PBE+D3(BJ) gives rhombohedral MoAsF (R3m) a lowest optical phonon frequency at Γ (imaginary shown as negative) of 185.1 cm-1.
DFT (PBEsol) gives orthorhombic Ni4Pd3Ge4Si (Fmm2) a N(E) within ~0.4 eV of E_F of 0.418 states/eV per atom.
DFT (PBEsol) predicts that the (11-20) surface of rhombohedral PtNi (R-3m) (6.7 Å thick film) has a magnetic moment per atom of 0.53 μB/atom.
r²SCAN+D3(BJ) gives CsCl-type AgLi (Pm-3m) (remark: doubtful) a mean magnitude of the group velocity on the Fermi surface of 9.348 10⁵ m/s.
HSE06@PBE gives monoclinic SnHfO4 (P2/c) a calculated minimum direct band gap of 4.926 eV.
DFT (PBEsol) gives a (001)-oriented slab of Ag (about 8 Å thick, with platinum in place of the outermost silver) (remark: doubtful) a N(E) within ~0.2 eV of E_F of 0.893 states/eV per atom.
DFT (PBEsol) predicts that the (010) surface of monoclinic Cu2GeS3 (Cc) (11.2 Å thick film) has a calculated band-gap energy of 0.46 eV. In the lab, bulk Cu2GeS3 (Cc) shows a band gap of 1.59 eV (exciton photoluminescence).
DFT (PBEsol) predicts that the (11-20) surface of Mo2C (P-3m1) (7.7 Å film) has a N(E) within ~0.2 eV of E_F of 0.766 states/eV per atom.
DFT-LDA predicts that the (11-20) surface of CdSiCTe (R3m) (3.9 Å film) has an EA of 4.25 eV.
PET-OMAD-S (machine-learned potential) gives a neutral Te interstitial in CdHgZnTe3 (Imm2) (30-atom cell, from the pure elements) a defect formation energy of 1.61 eV.
DFT (PBEsol) gives the (010) surface of marcasite-type RuAs2 (15.4 Å thick film) a γ_surf of 1.60 J m⁻².
r²SCAN+rVV10 predicts that monoclinic MoWP3As (Cm) has a N(E) within ~0.4 eV of E_F of 0.331 states/eV per atom.
DFT (PBE) predicts that the (11-20) surface of R8 Ge (R-3) (slab thickness 17.5 Å, H-passivated) (remark: doubtful) has a work function φ of 4.22 eV.
DFT (PBE) gives the (001) surface of CrB-type NiB (8.9 Å thick film) a N(E) within ~0.2 eV of E_F of 0.294 states/eV per atom.
DFT (PBE) predicts that Ge3C (P-4m2) has a N(E) within ~0.4 eV of E_F of 0.102 states/eV per atom.
DFT (PBE) predicts that monoclinic Nb4As3P (C2) has a mean atomic volume of 17.3 A^3/atom.
PBE+D3 predicts that the (100) surface of tetragonal GaInAg2Se4 (I-4) (9.0 Å thick film) has an ionization potential of 5.47 eV.
PET-OMAD-S (machine-learned potential) gives rhombohedral Zn2Cd2TeSe3 (R3m) a mean atomic volume of 26.6 A^3/atom.
DFT (PBE) gives the (110) surface of B2 TiCo (Pm-3m) (6.3 Å film) a mean nearest-neighbour distance of 2.497 angstrom, a vertical distance between the film's topmost and bottommost nuclei of 4.292 angstrom and a shortest nearest-neighbor distance of 2.404 angstrom.
SCAN gives Ti2SnGeO8 (P-1) a direction-averaged hole mass m_h (harmonic mean) of 1.845 m₀.
DFT (PBEsol) predicts that Pb replacing Li (9-fold site) in α-Li3Sb (1 out of 18) has an average of the 9 shortest interatomic distances from the doping site of 3.112 angstrom and a relative variation of the volume per atom of 2.020 %.
hybrid DFT (HSE06) predicts that a neutral W antisite on the Te site in trigonal MoWSe3Te (P3m1) (24-site supercell) has a calculated widest band gap in the vicinity of the Fermi level of 0.422 eV and a calculated energy gap between occupied and unoccupied states of 0.178 eV.
r²SCAN+rVV10 predicts that A15 PtNb3 (Pm-3n) (remark: doubtful) has a N(E) within ~0.4 eV of E_F of 0.994 states/eV per atom.
DFT (PBE) gives In2BAs3 (P3m1) (remark: doubtful: it includes the strain energy of another functional's geometry) a ΔE_f of 0.15 eV per atom.